Simulation summary

Q: What does PET-OMat-S (machine-learned potential) give for Zr2Si (space group I4/mcm)?
A: The V/N is 19 Å^3/atom.
In the lab, Zr2Si (I4/mcm) shows a volume of 19.39 Å³/atom (diffraction).